| Crystal | Space group | System | expt. | Method | Remark | Computed bandgap energy [eV] |
|---|---|---|---|---|---|---|
| Hf3 N4 Ta1 | P-6m2 | - | - | DFT-PBEsol | - | 0.00 |
| Br5 Ca2 Cd1 I1 | Cm | uniaxially strained by -1.2% along [010] | - | HSE06+D3(BJ) | - | 3.73 |
| Ta2Al3Si | Fmmm | - | - | hybrid DFT (HSE06) | - | 0.00 |
| Cd5 Pb1 Se6 | C2/m | constrained to the PbSn5Se6 lattice | - | DFT-PBEsol | doubtful: a control may not isolate what it is meant to, or may not be quite as described | 0.46 |
| HgGa4P4Se | R3m | +1.5% biaxial strain in the (0001) plane | - | DD-r2SCANH+SOC | - | 1.57 |
| TeO3 (tellurium trioxide) | R-3c | +3% strain along [0001], no Poisson relaxation | unstrained TeO3 (R-3c): band gap = 3.1 eV (reanalysis of a published diffuse reflectance spectrum) | M06-SX | - | 2.99 |
| Ir4 Sc3 Ti1 | P4/mmm | - | - | SOGGA | - | 0.00 |
| Ge1 Na2 Pb1 Se2 Te2 | Fmm2 | - | - | DFT-PBEsol | - | 0.84 |